Simulation summary

compound & space group & system & theory & atomic volume [A^3/atom] & observed \\
\hline
Pt2NCl & #115 & - & MACE-MPA-0 (machine-learned potential) & 16.0 & - \\
zinc-blende ZnS & F-43m & +0.8% uniaxial strain along [111] & PET-OMat-S (machine-learned potential) & 20.3 & unstrained ZnS (F-43m): volume = 19.84 Å³/atom (diffraction) \\
B2NP & #160 & uniaxially strained by +2.4% along [0001] & GFN1-xTB (tight binding) & 9.1 & - \\
6H-silicon carbide & #186 & initial space group P63mc, form 2 & r²SCAN & 10.3 & volume = 10.36 Å³/atom (6-layer polytype, diffraction) \\
rock-salt AgF & Fm-3m & - & SCAN & 14.7 & volume = 14.89 Å³/atom (diffraction) \\
CoNiF4 & P21/c & -1.5% uniaxial strain along [010] & GGA-PBEsol & 11.0 & - \\
Ag6InSi & P4/mmm & +1% biaxial strain in the (001) plane & GGA-PBE & 18.2 & - \\
rubidium cadmium cobalt fluoride (Rb2CdCoF6) & #65 & - & PBE+U & 16.5 & - \\
Cd3Hg3SeTe5 & #8 & uniaxially strained by +2% along [100] & Stillinger-Weber (force field) & 33.1 & - \\
CoPt2NiSi4 & Pm & -1% uniaxial strain along [001] & GGA-PBE & 13.6 & - \\
SnSiC2 & #186 & 50% unlike-species pairs, P3m1 ordering & PET-MAD-S 1.6 (machine-learned potential) & 13.2 & - \\
scandium indium nitride (Sc4InN5) & #166 & - & GGA-PBE & 11.8 & - \\
Pb2CGe & R3m & - & optB86b-vdW & 25.9 & - \\
magnesium zinc oxide (MgZnO2) & #12 & (001) biaxial strain, ε = -1.5% & rigid-ion Morse (force field) & 9.1 & - \\
zirconium hafnium oxide (Zr4HfO10) & #71 & at 3 GPa & r²SCAN & 10.8 & - \\
W3MoO12 & P4mm & -1% biaxial strain in the (001) plane & GGA-PBEsol & 13.8 & - \\